Compound & Space group & Theory & Remark & Result & experiment \\
\hline
rhombohedral CsCo₃Ge₄ & R3̄m, No. 166 & r2SCAN+rVV10 & the magnetic order is undecided & largest atomic moment 0.16 μB; magnetisation 0.04 T; size of the spin polarisation at Fermi level 23 %; lead of parallel spins over the best other order 4 meV per magnetic atom & - \\
hexagonal VW₂C₃ & P6₃/mmc, No. 194 & r2SCAN & - & largest atomic moment 0.63 μB; magnetisation 0.00 T; size of the spin polarisation at Fermi level 0.00 %; lead of parallel spins over the best other order -6 meV per magnetic atom & - \\
hexagonal CsTi₃InSn₄ & P6/mmm, No. 191 & r2SCAN+rVV10 & the magnetic order is undecided & largest atomic moment 0.61 μB; magnetisation 0.00 T; size of the spin polarisation at Fermi level 0.00 %; lead of parallel spins over the best other order -2 meV per magnetic atom & - \\
monoclinic Gd₂W₄O₁₅ & P2₁/c, No. 14 & r2SCAN & the magnetic order is undecided & largest atomic moment 6.87 μB; magnetisation 0.00 T; lead of parallel spins over the best other order 0.0 meV per magnetic atom & - \\
tetragonal LiMg₂CoAs₂ & P4̄m2, No. 115 & r2SCAN+rVV10 & the magnetic order is undecided & largest atomic moment 1.89 μB; magnetisation 0.21 T; size of the spin polarisation at Fermi level 100 %; lead of parallel spins over the best other order 0.7 meV per magnetic atom & - \\
trigonal GdIn₁₃Se₂₁ & P3, No. 143 & r2SCAN+rVV10 & the magnetic order is undecided & largest atomic moment 6.98 μB; magnetisation 0.09 T; lead of parallel spins over the best other order 0.0 meV per magnetic atom & - \\
orthorhombic CsNi₂₀N₄ & Cmmm, No. 65 & r2SCAN & the magnetic order is undecided & largest atomic moment 0.90 μB; magnetisation 0.28 T; size of the spin polarisation at Fermi level 23 %; lead of parallel spins over the best other order 0.0 meV per magnetic atom & - \\
rhombohedral NiHf(BO₃)₂ & R3̄, No. 148 & r2SCANh & the magnetic order is undecided & largest atomic moment 1.73 μB; magnetisation 0.00 T; lead of parallel spins over the best other order -1 meV per magnetic atom & - \\
Heusler LuCo₂Sn & - & r2SCAN & - & largest atomic moment 1.39 μB; magnetisation 0.00 T; size of the spin polarisation at Fermi level 0.00 %; lead of parallel spins over the best other order -92 meV per magnetic atom & - \\
cubic Mn₆TiO₈ & Fm3̄m, No. 225 & r2SCAN & - & largest atomic moment 4.17 μB; magnetisation 0.00 T; lead of parallel spins over the best other order -101 meV per magnetic atom & - \\
cubic RbUO₃ & Pm3̄m, No. 221 & r2SCAN & - & largest atomic moment 0.94 μB; magnetisation 0.00 T; lead of parallel spins over the best other order -15 meV per magnetic atom & ordered moment 0.2 μB (for U, roughly, at a low temperature, by neutron diffraction, on a powder) \\
monoclinic TiFe₄₀Zn₇ & Cm, No. 8 & r2SCAN & the magnetic order is undecided & largest atomic moment 2.86 μB; magnetisation 2.07 T; size of the spin polarisation at Fermi level 57 % & - \\